{"compound": "cubic Co4CuNb", "space_group": "#216", "method": "r2SCAN+rVV10", "cell volume per atom [Å³/atom]": 12.0}
{"compound": "rhombohedral S2ScTl", "space_group": "#166", "method": "TPSS", "hole effective mass (harmonic mean over directions) [m_0]": 0.328}
{"compound": "hexagonal GePtZn2", "space_group": "#194", "method": "DFT-PBEsol", "elastic modulus C33 [GPa]": 247.8, "elastic modulus C44 [GPa]": 23.64, "Poisson's ratio (Voigt–Reuss–Hill average)": 0.395, "polycrystalline longitudinal sound velocity [km s⁻¹]": 4.037, "shear sound speed (polycrystalline) [km s⁻¹]": 1.682, "Debye temperature from elastic constants [K]": 226.3}
{"compound": "tetragonal AgTi2", "space_group": "#139", "method": "AM05", "DOS within ~0.2 eV of EF [states/eV per atom]": 0.756, "mean carrier speed at the Fermi energy [10⁵ m/s]": 3.143}
{"compound": "CoCu", "space_group": "Pm-3m", "method": "WC", "DOS within ~0.2 eV of EF [states/eV per atom]": 0.905, "mean carrier speed at the Fermi energy [10⁵ m/s]": 3.222, "spin polarization around the Fermi energy [%]": -66.10, "largest on-site spin moment [Bohr magnetons]": 1.463}
{"compound": "rhombohedral As2B5Bi2Sb", "space_group": "#160", "method": "DFT-r2SCAN", "remark": "doubtful", "me* [m_0]": 0.30}
{"compound": "cubic H6RuSr2", "space_group": "#225", "system": "(001) in-plane biaxial strain of +3%", "method": "DFT-r2SCAN", "cell volume per atom [Å³/atom]": 12.7, "experiment": "unstrained H6RuSr2 (Fm-3m): volume 12.19 Å³/atom (diffraction)"}
{"compound": "Pd2AuAl3", "space_group": "P4/mmm", "method": "optB88-vdW", "DOS within ~0.2 eV of EF [states/eV per atom]": 0.257}
{"compound": "cubic molybdenum (Mo)", "space_group": "#229", "method": "DFT-r2SCAN", "unit-cell edge length a [Å]": 3.150, "mass density [g/cc]": 10.20, "mean NN distance [Å]": 2.728, "minimum first-shell distance around Mo [Å]": 2.728, "maximum distance from Mo to its first-shell neighbors [Å]": 2.728, "experiment": "a = 3.15 Å, density 10.2 g/cm³ (bcc, 298 K)"}
{"compound": "monoclinic Al5As2P3", "space_group": "#8", "method": "BEEF-vdW", "hole effective mass (harmonic mean over directions) [m_0]": 0.352}
{"compound": "Sc2IrCu", "space_group": "Fm-3m", "method": "DFT (LDA)", "cell volume per atom [Å³/atom]": 15.8}
{"compound": "tetragonal Hg3MgTe4", "space_group": "#115", "method": "PBEsol+D3(BJ)", "lowest Γ-point phonon frequency excluding acoustic modes (imaginary reported as negative) [1/cm]": 14.99}
{"compound": "tetragonal dimanganese arsenide (Mn2As)", "space_group": "#129", "method": "DFT-PBEsol", "lowest Γ-point phonon frequency excluding acoustic modes (imaginary reported as negative) [1/cm]": 68.36}
{"compound": "tetragonal Au2PdZn", "space_group": "#123", "method": "SOGGA", "elastic modulus C33 [GPa]": 190.8, "elastic modulus C44 [GPa]": 80.83, "Poisson's ratio (Voigt–Reuss–Hill average)": 0.400, "polycrystalline longitudinal sound velocity [km s⁻¹]": 3.845, "shear sound speed (polycrystalline) [km s⁻¹]": 1.569, "Debye temperature from elastic constants [K]": 213.3}
{"compound": "orthorhombic Ba2CdIn", "space_group": "#71", "method": "DFT-HSE06", "theoretical band-gap energy [eV]": 0.00}
{"compound": "monoclinic Co2Fe", "space_group": "#15", "system": "+1.2% uniaxial strain parallel to [010]", "method": "DFT-PBEsol", "theoretical band-gap energy [eV]": 0.00}
{"compound": "tetragonal Cu3La4Zn", "space_group": "#123", "system": "pressure: 8 GPa", "method": "DFT-r2SCAN", "unit-cell edge length a [Å]": 3.536, "length of lattice vector c [Å]": 14.12, "mass density [g/cc]": 7.636, "mean NN distance [Å]": 3.050, "average distance from the Cu site to its 14 nearest neighbors [Å]": 3.251}
{"compound": "Cs2RbTlCl4", "space_group": "I4/mmm", "system": "-2% uniaxial strain along [001]", "method": "PBEsol+D3(BJ)", "cell volume per atom [Å³/atom]": 35.1}
{"compound": "rhombohedral GeSSeSn", "space_group": "#160", "system": "(0001) in-plane biaxial strain of +1.5%", "method": "MS0", "cell volume per atom [Å³/atom]": 24.2}
{"compound": "M'-type yttrium tantalate", "system": "(100) in-plane biaxial strain of -1%", "method": "CAM-B3LYP", "theoretical direct gap Eg,dir [eV]": 9.309, "experiment": "unstrained YTaO4 (C2/c): optical gap 5.0 eV (single crystal, absorption edge from Tauc plots of polarized transmittance)"}
{"compound": "monoclinic AlGaIn4N6", "space_group": "#6", "system": "+2% uniaxial strain parallel to [100]", "method": "DFT-HSE06", "unit-cell edge length a [Å]": 6.010, "lattice constant b [Å]": 3.355, "length of lattice vector c [Å]": 8.285, "mass density [g/cc]": 6.362, "mean NN distance [Å]": 2.018, "minimum first-shell distance around N [Å]": 1.904}
{"compound": "orthorhombic AlAu", "space_group": "#62", "method": "HISS", "remark": "doubtful: it relaxed to a cell whose proportions differ from the given one's by over 8%", "theoretical band-gap energy [eV]": 0.00, "experiment": "AlAu (monoclinic B31, P21/m): band gap 0 eV (metallic, no gap)"}
{"compound": "monoclinic Bi2O4Sr", "space_group": "#12", "system": "(100) in-plane biaxial strain of -0.75%", "method": "HSE06+D3(BJ)", "theoretical direct gap Eg,dir [eV]": 3.839, "elastic strain energy [meV/atom]": 0.615, "mean in-plane stress (negative in compression) [GPa]": -0.786}
{"compound": "monoclinic carbon dioxide (CO2)", "space_group": "#5", "system": "(001) in-plane biaxial strain of -1%", "method": "SevenNet-l3i5 (machine-learned potential)", "cell volume per atom [Å³/atom]": 9.4, "experiment": "unstrained CO2 (Pa-3): volume 14.82 Å³/atom (150 K, diffraction)"}
{"compound": "Ta4NbMo", "space_group": "Amm2", "method": "DFT-r2SCAN", "average distance between Ta and its 8 nearest neighbours [Å]": 2.846}
{"compound": "tetragonal Ag2GeLaSi", "space_group": "#107", "system": "(001) in-plane biaxial strain of +1.2%", "method": "TPSS", "DOS within ~0.2 eV of EF [states/eV per atom]": 0.272}
{"compound": "orthorhombic Ge2N4Sn", "space_group": "#74", "system": "(010) in-plane biaxial strain of +1.5%", "method": "DFT-HSE06", "theoretical band-gap energy [eV]": 1.93}
{"compound": "In3GaSe2S2", "space_group": "R3m", "system": "+2% biaxial strain in the (0001) plane", "method": "N12-SX", "theoretical direct gap Eg,dir [eV]": 1.184}
{"compound": "trigonal CMoNTi", "space_group": "#157", "system": "keeping the HfMoCN lattice", "method": "DFT-r2SCAN", "remark": "doubtful", "intrinsic resistivity at 300 K [micro-ohm cm]": 176.0}
{"compound": "tetragonal CGe2Sn3", "space_group": "#119", "system": "-1% uniaxial strain parallel to [001]", "method": "DFT-HSE06", "remark": "without LO-TO splitting", "highest phonon wavenumber at q = 0 (without LO–TO splitting) [1/cm]": 464}
{"compound": "LaY2C3O9F3", "space_group": "Amm2", "method": "r2SCAN-L", "remark": "doubtful", "me* [m_0]": 7.28}
{"compound": "tetragonal CoNZn3", "space_group": "#123", "method": "LAK", "DOS within ~0.2 eV of EF [states/eV per atom]": 0.273, "spin polarization around the Fermi energy [%]": -18.53, "largest on-site spin moment [Bohr magnetons]": 1.137}